[PBE] ordered Ga0.875Al0.125N (P3m1): computed minimum vertical band gap = 2.088 eV
[PBEsol] Ba3O2Te (I4/mmm): computed minimum vertical band gap = 1.269 eV
[PBEsol] Ge2S5SbSc (P3m1): computed minimum vertical band gap = 0.801 eV
[RPBE] Zr3SiO8 (Immm): computed minimum vertical band gap = 2.631 eV
[HSE06] indium(I) iodide (InI), nanosheet, uniaxial ΔL/L_0 = +0.5% along the in-plane direction orthogonal to a shortest lattice vector: computed minimum vertical band gap = 2.790 eV
[PBE0@PBE] zinc-blende aluminum arsenide (F-43m), -3% isotropic strain within the (001) plane: computed minimum vertical band gap = 3.354 eV [lab value: unstrained AlAs (F-43m): smallest direct gap 3.0 eV (298 K)]
[PBE] AlB5N6 (P3m1), +2% [1-100] uniaxial strain: computed minimum vertical band gap = 4.612 eV
[PBE] Pb2HfZrO6 (R3m), at 3 GPa: computed minimum vertical band gap = 3.020 eV
[HSE06] HfS8TiZr2 (P-4m2): computed minimum vertical band gap = 1.230 eV
[r²SCAN] Pb3STe2 (I4/mmm): computed minimum vertical band gap = 0.577 eV
[PBE] Ga2AlN3 (P3m1): computed minimum vertical band gap = 2.361 eV [lab value: Ga2AlN3 (alloy, P63mc): band gap 4.09 eV (film, photoluminescence peak)]
[r²SCAN] WMoSe2Te2, sheet: computed minimum vertical band gap = 0.459 eV
[PBEsol] ordered AlP0.5As0.5 (R3m): computed minimum vertical band gap = 2.125 eV
[HSE06] AlSb2Sc (R3m): computed minimum vertical band gap = 1.971 eV
[HSEsol] ScPO4 (I-4), +1.6% biaxial strain in the (001) plane: computed minimum vertical band gap = 6.727 eV
[LDA] barium titanate (BaTiO3) (Amm2), -2% isotropic strain within the (100) plane: computed minimum vertical band gap = 2.051 eV [lab value: unstrained BaTiO3 (P4mm): smallest direct gap 3.05 eV (298 K, optical absorption)]
[PBEsol] magnesium metastannate (MgSnO3) (R32), P = 5 GPa: computed minimum vertical band gap = 2.573 eV
[LDA] Al2Ga2O8Sn (C2/m): computed minimum vertical band gap = 2.841 eV
[HSE06@PBE] CdO6Sn2Zn (R3), uniaxial strain ∥ [11-20]: -1.5%, transverse dimensions constant: computed minimum vertical band gap = 3.095 eV
[PBE+D3] Mg3Cd2Zn3O8 (P3m1), -1.5% uniaxial strain along [1-100]: computed minimum vertical band gap = 0.679 eV
[HSE06@PBE] GeN4SnZn2 (Pc), uniaxial strain ∥ [001]: +1.5%, transverse dimensions constant: computed minimum vertical band gap = 1.832 eV
[HSE06@PBE] silica (SiO2) (P1): computed minimum vertical band gap = 7.488 eV [lab value: SiO2 (P42/mnm): optical gap 8.75 eV (single crystal, 290 K, optical absorption threshold)]
[HSE06@PBE] ordered Ge0.5Si0.5O2 (P-421m), +1% [001] uniaxial strain: computed minimum vertical band gap = 4.838 eV
[GW (G0W0 from PBE)] potassium niobate (KNbO3) (Amm2), relaxed from orthorhombic Amm2: computed minimum vertical band gap = 4.497 eV
[HSEsol] ordered Mg0.5Zn0.5O (P3m1): computed minimum vertical band gap = 3.402 eV [lab value: Mg0.5Zn0.5O (alloy, P63mc): band gap 4.5 eV (film)]
[LAK] ordered Mg0.75Zn0.25O (Pm-3m): computed minimum vertical band gap = 4.286 eV
[rSCAN] ordered MoSe1.5Te0.5 (P-3m1): computed minimum vertical band gap = 0.856 eV [lab value: MoSe1.5Te0.5 (alloy, P63/mmc): optical gap 1.42 eV (1 layer, photoluminescence peak)]
[PBE+D3(BJ)] ordered In0.25Ga0.75Se (P3m1): computed minimum vertical band gap = 0.533 eV
[LDA] tin diselenide (SnSe2) (I-42d) (remark: doubtful: it relaxed to a cell whose proportions differ from the given one's by over 8%): computed minimum vertical band gap = 0.772 eV [lab value: SnSe2 (P-3m1): smallest direct gap 1.62 eV (optical measurement)]
[PBE0+D3(BJ)-ATM] Mg4GeSiO8 (F-43m), on the lattice of Mg4SnSiO8: computed minimum vertical band gap = 6.069 eV
[GW (G0W0 from PBE)] AlGa2P3 (I-4m2): computed minimum vertical band gap = 2.453 eV
[HSE06] CuPt-ordered GaP0.5As0.5, uniaxial strain ∥ [0001]: +2.4%, transverse dimensions constant: computed minimum vertical band gap = 1.379 eV [lab value: GaP0.5As0.5 (alloy, F-43m): smallest direct gap 2.04 eV (polycrystal, 1e+17 carriers per cm³, 300 K, electroreflectance)]